First-principles data

Within r2SCAN, Pb7S5Se2 [R-3m] is found to have a minimum optical phonon frequency ω_min at the Γ point (imaginary modes negative) of 20.61 cm^-1. CuZr2N [R-3m] was studied in r2SCAN, where its ρλ perpendicular to the c-axis equals 16.99 10⁻¹⁶ Ω m² and its out-of-plane (c-axis) ρλ product equals 19.91 10⁻¹⁶ Ω m². MgAu3B [Amm2] was studied in MACE-MPA-0 (machine-learned potential) (remark: without LO-TO splitting), where its maximum zone-center phonon frequency (no LO-TO splitting) equals 462 cm^-1. GdIr2Si2 [I4/mmm] (+2% biaxial strain in the (001) plane) was studied in LDA+U, where its net spin moment equals 0.00 μB/atom. CaGeF6 [Fm-3m] (at 4 GPa) was studied in r2SCAN, where its static dielectric constant κ equals 4.2. Within r2SCAN, Cs3As [Fm-3m] is found to have a volume of 43.5 Å3/atom. Experiment gives Cs3As (P63cm) a volume of 46.77 Å³/atom (293 K, diffraction). Li2InGaSe4 [I-4] (pressure: 3 GPa) was studied in SCAN+rVV10, where its volume equals 22.8 Å3/atom. hcp Lu (biaxially strained by +3% in the (11-20) plane) was studied in BLYP, where its volume equals 31.2 Å3/atom. In experiments on unstrained Lu (P63/mmc), the volume is 29.50 Å³/atom (diffraction).